Calculated properties

DFT (PBE) run on ThCr2Si2-type Ru2BaAs2 finished: calculated band gap = 0.00 eV [lab value: band gap 0 eV (metallic, no gap)]